Computed values

1. cadmium zirconium titanium oxide Cd2ZrTiO6 (space group P4/mmm, #123): MACE-MPA-0 (machine-learned potential) atomic volume 13 Å³/atom
2. intermetallic CoNi2Cu2 (space group R-3m, #166): PET-OMat-S (machine-learned potential) formation enthalpy 0.0 eV per atom
3. Ca2SnGeF8 (space group P4mm, #99), cell parameters taken from Sr2SnGeF8: rVV10 direction-averaged hole mass m_h (harmonic mean) 4.823 m₀
4. intermetallic TaCu (space group C2/m, #12), uniaxially strained by -1.5% along [100], zero transverse strain: PBEsol mean nearest-neighbor separation 2.478 Å, distance from tantalum to the closest atom in its first coordination shell 2.496 Å, longest center-to-vertex distance in the Ta coordination polyhedron 3.079 Å
5. Sn4SSe7 (space group C2, #5): SevenNet-l3i5 (machine-learned potential) atomic volume 34 Å³/atom
6. LuSi2NbO8 (space group I-4m2, #119), biaxial ε_∥ = +1.2%, (100) plane: HSE06@PBE computed band gap 4.9 eV
7. GeSi5 (space group C2/m, #12), uniaxial strain ε = +2% along [010]: PET-OMAD-S (machine-learned potential) atomic volume 21 Å³/atom
8. In2TeO3 (space group Pma2, #28): rVV10 atomic volume 22 Å³/atom
9. Al3NP2 (space group P3m1, #156): revPBE single-crystal elastic constant C44 44.75 GPa, ν (Hill average) 0.274, empirically predicted hardness H_V 7.409 GPa, isotropic aggregate V_P 7.972 km s⁻¹, S-wave velocity of the polycrystalline material 4.446 km s⁻¹, Θ_D (elastic) 567.7 K
10. InGaPSb (space group P3m1), +2.4% biaxial strain in the (0001) plane, other dimensions held: PET-OMat-S (machine-learned potential) (remark: without LO-TO splitting) top zone-centre optical mode 297 cm⁻¹
11. NaSrLaWO6 (space group F-43m, #216): PBE crystal density 5.588 g/cm^3, mean nearest-neighbor separation 2.197 Å, a-axis lattice constant 8.569 Å, average of the 12 shortest interatomic distances from the Na site 3.037 Å
12. tetradymite-type Sb2SeTe2, uniaxial strain ε = +3.6% along [0001]: PET-MAD-S 1.6+D3(BJ) (machine-learned potential) (remark: without LO-TO splitting) top zone-centre optical mode 189 cm⁻¹; vs observed: unstrained Sb2SeTe2 (rhombohedral tetradymite-type, R-3m): highest zone-centre phonon = 168 cm⁻¹ (300 K, polarised micro-Raman)
13. magnesium platinum oxide Mg2Pt3O8 (space group R-3m, #166): PBEsol computed E_g^dir 1.756 eV
14. sodium lithium sulfide Na2LiS3 (space group Amm2, #38), biaxial ε_∥ = +2%, (001) plane: RPBE direction-averaged hole mass m_h (harmonic mean) 0.932 m₀
15. Hf3ZrMoWN6 (space group R3, #146), biaxial ε_∥ = +2.4%, (0001) plane: r2SCAN DOS within ~0.4 eV of E_F 0.442 states/eV per atom, total energy per atom referenced to zero strain 18.72 meV/atom, mean in-plane stress (negative in compression) 10.25 GPa
16. thallium iron oxide TlFeO3 (space group R-3c, #167), AFM, alternating (0001) planes: PBE net magnetic moment μ 0.0 μ_B/atom
17. Janus SnSSe: HSE06@PBE computed E_g^dir 1.985 eV
18. BiSe (bismuth monoselenide) (space group P6_3/mmc, #194): GFN1-xTB (tight binding) atomic volume 24 Å³/atom; vs observed: BiSe (Fm-3m): volume = 26.87 Å³/atom (diffraction)
19. Mg4TiSiO8 (space group F-43m, #216): PBEsol (remark: without LO-TO splitting) top zone-centre optical mode 800 cm⁻¹
20. zirconium cobalt germanide ZrCo6Ge6 (space group P6/mmm, #191), biaxial ε_∥ = -1.6%, (11-20) plane: LDA DOS within ~0.4 eV of E_F 0.691 states/eV per atom, total energy per atom referenced to zero strain 9.299 meV/atom, mean in-plane stress (negative in compression) -7.724 GPa
21. InNbO4 (space group P-4m2), at 4 GPa: PBEsol (remark: doubtful) average electron effective mass 0.68 m₀
22. Sb6SSe4Te4, 2D sheet: r2SCAN average electron effective mass 0.13 m₀
23. ScAlSi2O7 (space group C2, #5): r2SCAN bulk modulus K 182 GPa
24. AgInMo2O8 (silver indium molybdate) (space group I-4, #82): r2SCAN computed band gap 1.1 eV; vs observed: AgInMo2O8 (phase not stated): optical gap = 2.25 eV (powder, nanostructure, hydrothermal nanosheets, from absorption edge, UV-vis diffuse reflectance)